Simulation summary

Crystal  Space group  Case  Functional  Remark  Highest optical phonon frequency at Γ [cm⁻¹]  observed
PbSiCSn  P3m1, trigonal  -  MACE-MPA-0 (machine-learned potential)  without LO-TO splitting  708  -
BiNbN2Cl2  Cmmm  -  SevenNet-l3i5 (machine-learned potential)  without LO-TO splitting  741  -
zinc oxide  -  (0001) plane strained biaxially by -2.4%  SevenNet-l3i5+D3(BJ) (machine-learned potential)  without LO-TO splitting  552  unstrained ZnO (P63mc): highest zone-centre phonon = 551.7 cm⁻¹ (single crystal, 10 K, inelastic neutron scattering)
ordered Cd0.5Zn0.5Te  P3m1, trigonal  under biaxial strain of -2.4% in the (0001) plane, other dimensions fixed  PBE  without LO-TO splitting  174  -
indium arsenide  -  -  r2SCAN  without LO-TO splitting  210  highest zone-centre phonon = 217 cm⁻¹ (at room temperature, by Raman scattering)
ordered In0.8Al0.2As  I-4, tetragonal  -  SevenNet-0 (machine-learned potential)  without LO-TO splitting  286  -
Si2N2O  Cmc21  +3% biaxial strain in the (001) plane  r2SCAN  without LO-TO splitting  1014  -
4H-germanium carbide  P6_3mc, hexagonal  -  r2SCAN  without LO-TO splitting  783  -
GeScSbS4  I-4m2, tetragonal  -  MACE-MPA-0 (machine-learned potential)  without LO-TO splitting  263  -
ordered AlP0.25As0.5Sb0.25  R3m, rhombohedral  +1% axial strain along [0001] at fixed cross-section  PBEsol  without LO-TO splitting  415  -
wurtzite CuCl  P63mc  -  PBE  without LO-TO splitting  249  CuCl (F-43m): highest zone-centre phonon = 166 cm⁻¹ (4.2 K, inelastic neutron scattering)
In2AlGaP3As  Pmm2  at 2 GPa  PBE  without LO-TO splitting  396  -
CuInSSe  Pmm2  -1.5% uniaxial strain along [100]  MACE-MPA-0 (machine-learned potential)  without LO-TO splitting  267  -
boron arsenide  P6_3/mmc, hexagonal  -  GFN1-xTB (tight binding)  without LO-TO splitting  864  BAs (zinc blende, F-43m): highest zone-centre phonon = 697.7 cm⁻¹ (single crystal, Raman spectroscopy)
AlScIn2O6  P4/mmm, tetragonal  -  PBEsol  without LO-TO splitting  828  -
B2NP  R3m  +3% biaxial strain in the (0001) plane  GFN1-xTB (tight binding)  without LO-TO splitting  939  -
chromium nitride  P6_3/mmc, hexagonal  -  PBEsol  without LO-TO splitting  675  CrN (Fm-3m): highest zone-centre phonon = 403 cm⁻¹ (film, 300 K, far-infrared ellipsometry)
Cd2PbGeO6  R3  -  PET-OMat-S (machine-learned potential)  without LO-TO splitting  595  -
zinc-blende SiGe  F-43m  -  PBE  without LO-TO splitting  399  Si0.5Ge0.5 (diamond-type random alloy, Fd-3m): highest zone-centre phonon = 490 cm⁻¹ (film, 300 K, Raman scattering)
BiCaS2F  P4/nmm, tetragonal  at the lattice parameters of SrBiS2F  PBE+D3(BJ)  without LO-TO splitting  368  -
ordered Sc0.75Al0.25N  Cmmm, orthorhombic  (001) plane strained biaxially by -0.8%  PET-OMAD-S (machine-learned potential)  without LO-TO splitting  715  -
carbon  -  two-dimensional crystal  revPBE  without LO-TO splitting  1553  -
CuLuK2I6  Fm-3m, cubic  -  PBEsol  without LO-TO splitting  146  -
Ta5VC6  C2/m  -  PET-OMat-S (machine-learned potential)  without LO-TO splitting  695  -